DFT results

SnF2 (Fdd2)
functional: HSE06+D3
calculated bandgap: 4.71 eV

NaRb2S4Ta (C2)
functional: HSE06
calculated bandgap: 3.63 eV

anticotunnite Na2S
functional: HSE06
calculated bandgap: 3.28 eV

BaNdO6V2 (Fm-3m)
functional: PBE
remark: 4f levels left out
calculated bandgap: 0.00 eV

CdK2S4Si (C222)
functional: HSEsol
calculated bandgap: 3.10 eV

Se3SnZr (Pnma)
functional: HSE06+D3
calculated bandgap: 1.02 eV
observed: band gap = 1.0 eV (orthorhombic needle-like phase, single crystal, 300 K, spectroscopic ellipsometry)

ClI5Zr3 (P2_1/m)
functional: HSE06
calculated bandgap: 0.75 eV

BaCoMnP2 (Cmme)
functional: r2SCAN
calculated bandgap: 0.00 eV

Br3Cs2I3Pd (P4/mmm)
functional: r2SCAN
calculated bandgap: 0.00 eV

CaAlCH (P3m1)
functional: HSE06
calculated bandgap: 1.75 eV

HO2Tm (P2_1/m)
functional: HSE06
remark: 4f levels left out
calculated bandgap: 5.70 eV

K3S4Ta (I-43m), start: r²SCAN
functional: GW (G0W0 from r2SCAN)
calculated bandgap: 4.45 eV